Task: estimate the r2SCAN+rVV10 result for ordered RaSe₀.₈S₀.₂ in Immm, orthorhombic.
Answer: calculated minimum direct band gap with spin-orbit coupling 2.36 eV

Q: What does r2SCAN+rVV10 give for K3TlIn2I6 in C2/m?
A: The calculated minimum direct band gap with spin-orbit coupling is 2.63 eV.

Q: What does r2SCAN+rVV10 give for K5 Rb1 Te3 in C2/c, monoclinic?
A: The calculated minimum direct band gap with spin-orbit coupling is 2.29 eV.

Task: estimate the r2SCAN result for O12 Sn1 Ta1 V3 in R3c, rhombohedral.
Answer: calculated minimum direct band gap with spin-orbit coupling 3.05 eV

Task: estimate the r2SCAN result for bismuth oxyfluoride (BiOF) in R3̄m, rhombohedral.
Answer: calculated minimum direct band gap with spin-orbit coupling 3.34 eV
As measured, BiOF (P4/nmm) has a band gap of 3.6 eV (approximate value).

Task: estimate the r2SCAN+rVV10 result for Ca1 S5 Sn2 in Pmmn, orthorhombic.
Answer: calculated minimum direct band gap with spin-orbit coupling 1.57 eV

Q: What does r2SCAN+rVV10 give for Al2 Cu1 I1 Se3 in Cm, monoclinic?
A: The calculated minimum direct band gap with spin-orbit coupling is 1.66 eV.

Task: estimate the r2SCAN+rVV10 result for Cd1 Pb2 S3 in Imm2, orthorhombic.
Answer: calculated minimum direct band gap with spin-orbit coupling 0.84 eV

Q: What does r2SCAN give for O8 P2 Ta1 Tl1 in P3̄m1, trigonal?
A: The calculated minimum direct band gap with spin-orbit coupling is 3.77 eV.

Task: estimate the r2SCAN+rVV10 result for Cl6 Te1 Tl8 in R3̄, rhombohedral.
Answer: calculated minimum direct band gap with spin-orbit coupling 1.48 eV

Task: estimate the r2SCAN result for ZnSnP4O12 in C2/c.
Answer: calculated minimum direct band gap with spin-orbit coupling 4.23 eV

Task: estimate the r2SCAN result for Ac4 La1 N5 in I4, tetragonal.
Answer: calculated minimum direct band gap with spin-orbit coupling 0.31 eV

Q: What does r2SCAN+rVV10 give for As1 Hg1 K1 Se3 in P2₁/m, monoclinic?
A: The calculated minimum direct band gap with spin-orbit coupling is 1.09 eV.

Q: What does r2SCAN give for K3 O8 Pt1 Tl3 in R3̄m, rhombohedral?
A: The calculated minimum direct band gap with spin-orbit coupling is 1.35 eV.

Task: estimate the r2SCAN result for O6 Te1 Th1 Tl2 in Fm3̄m, cubic.
Answer: calculated minimum direct band gap with spin-orbit coupling 2.69 eV

Q: What does r2SCAN+rVV10 give for Cs3AcSb2O6 in P-3m1?
A: The calculated minimum direct band gap with spin-orbit coupling is 3.35 eV.

Q: What does r2SCAN+rVV10 give for Ge1 Rb4 Se6 Sn1 in P1, triclinic?
A: The calculated minimum direct band gap with spin-orbit coupling is 2.16 eV.

Task: estimate the r2SCAN+rVV10 result for Ag3 Bi1 Se3 in R3c, rhombohedral.
Answer: calculated minimum direct band gap with spin-orbit coupling 0.77 eV

Task: estimate the r2SCAN+rVV10 result for Cl3 I1 Na1 in C2/m, monoclinic.
Answer: calculated minimum direct band gap with spin-orbit coupling 1.43 eV

Task: estimate the r2SCAN result for F1 S2 Tl1 Zr1 in P2₁/m, monoclinic.
Answer: calculated minimum direct band gap with spin-orbit coupling 1.44 eV

Q: What does r2SCAN+rVV10 give for Au1 Cl2 I2 Rb1 in P2₁/c, monoclinic?
A: The calculated minimum direct band gap with spin-orbit coupling is 1.36 eV.

Q: What does r2SCAN+rVV10 give for Ce1 S4 Tl4 in C2/m, monoclinic?
A: The calculated minimum direct band gap with spin-orbit coupling is 0.70 eV.

Task: estimate the r2SCAN+rVV10 result for Br5 Tl1 in Cm, monoclinic.
Answer: calculated minimum direct band gap with spin-orbit coupling 1.76 eV

Q: What does r2SCAN+rVV10 give for I6 K3 Na2 Rb1 in C2/m, monoclinic?
A: The calculated minimum direct band gap with spin-orbit coupling is 4.06 eV.

Task: estimate the r2SCAN+rVV10 result for RbZnSbCl6 in P312.
Answer: calculated minimum direct band gap with spin-orbit coupling 3.44 eV

Task: estimate the r2SCAN+rVV10 result for Ag1 I6 Rb2 Sc1 in Fm3̄m, cubic.
Answer: calculated minimum direct band gap with spin-orbit coupling 2.34 eV

Q: What does r2SCAN+rVV10 give for Tl2Sn3I8 in C2/m?
A: The calculated minimum direct band gap with spin-orbit coupling is 2.14 eV.

Q: What does r2SCAN+rVV10 give for bismuth pentafluoride (BiF₅) in C2/c, monoclinic?
A: The calculated minimum direct band gap with spin-orbit coupling is 2.85 eV.

Q: What does r2SCAN give for Hf2 O5 Se2 Y2 in I4/mmm, tetragonal?
A: The calculated minimum direct band gap with spin-orbit coupling is 2.46 eV.

Q: What does r2SCAN give for barium stannate (BaSnO₃) in R3̄m, rhombohedral?
A: The calculated minimum direct band gap with spin-orbit coupling is 3.17 eV.
In experiments on BaSnO3 (cubic perovskite, Pm-3m), the smallest direct gap is 3.1 eV (single crystal, optical transmission).

Q: What does r2SCAN+rVV10 give for As1 Ba6 Bi2 N1 in P2₁/c, monoclinic?
A: The calculated minimum direct band gap with spin-orbit coupling is 0.85 eV.

Q: What does r2SCAN give for Ac1 N4 P1 Zn2 in I4̄2m, tetragonal?
A: The calculated minimum direct band gap with spin-orbit coupling is 1.95 eV.